Computed values

cubic antiperovskite K3OI / PBEsol (remark: doubtful) / static ε_r: 9.3
Ag2Al2STeSe2 in C2, -0.5% biaxial strain in the (001) plane / HSE06 / calculated direct band gap: 2.344 eV
Rb4HClBr2 in P2/m / LDA / lowest optical-branch frequency at the BZ center (negative for an imaginary mode): 31.76 cm^-1
VNi2Ga3 in P4/mmm / HSE06 / density of states N(E) averaged over approximately E_F ± 0.4 eV: 0.332 states/eV per atom
Ti2Cu3Ga in P4/mmm / r²SCAN+SOC (remark: doubtful) / density of states N(E) averaged over approximately E_F ± 0.2 eV: 0.467 states/eV per atom
Li2BaSrP2 in Imm2 / PBEsol / bulk modulus B: 45 GPa
LaAuO in P4/nmm / r2SCAN / directionally averaged hole effective mass (harmonic mean): 0.546 m_0
Ca2TiO4 in I4/mmm / HSE12 / calculated energy band gap: 3.96 eV
GaAl2Te3 in C2/m / rVV10 / calculated energy band gap: 0.96 eV
Ca2Zn3Al in Cm / HSE06 / E_form: -0.28 eV/atom
Y2CO in R-3m / SevenNet-0 (machine-learned potential) / ω_max(Γ) of the simulation cell: 465.9 cm^-1
WCoPt in Imm2, uniaxial strain ∥ [010]: +1% / r2SCAN (remark: without LO-TO splitting) / top zone-centre optical mode: 232 cm^-1
Cs2SeI4 in I4/mmm, (001) biaxial strain, ε = -1.2% / CHGNet 0.3.0+D3(BJ) (machine-learned potential) / average volume per atom: 48.9 Å³ per atom
TaW2N3 in R32, using the TaNb2N3 cell parameters / PBEsol / density of states N(E) averaged over approximately E_F ± 0.2 eV: 0.475 states/eV per atom
CaPbSe2 in R-3m / optB88-vdW / E_form: -1.46 eV/atom
HfZr3In2 in P-3m1 / PBEsol / calculated energy band gap: 0.00 eV
In3GaP3As in Pmm2 / r2SCAN / calculated direct band gap: 0.843 eV
Mg2Cd3S4Se in Imm2, (001) biaxial strain, ε = -0.75% / PBEsol / static ε_r: 8.5
MgGeN2 (magnesium germanium nitride) in R3m, uniaxial strain ∥ [0001]: +1% / PBEsol / ΔE vs. the undeformed cell: 1.006 meV/atom / uniaxial stress (+ tensile, − compressive): 2.755 GPa
PtNiAl2 in Fm-3m / HSE06 / calculated energy band gap: 0.00 eV
CuAu-ordered GaAlAs2, (100) biaxial strain, ε = -0.75% / LDA / calculated energy band gap: 0.87 eV
SrCaMgS3 in C2/c, using the SrCaMgSe3 cell parameters / CAM-B3LYP / lowest optical-branch frequency at the BZ center (negative for an imaginary mode): -173.7 cm^-1
Ba2Bi2S5 in C2/m / r2SCAN / E_form: -1.30 eV/atom
Sr2CuInO3S in P4/nmm, (001) in-plane biaxial strain of +1.6%, no out-of-plane cell relaxation / r²SCAN+D3(BJ)-ATM / calculated energy band gap: 1.07 eV [expt.: unstrained Sr2CuInO3S (P4/nmm): band gap 2.29 eV (powder, diffuse reflectance)]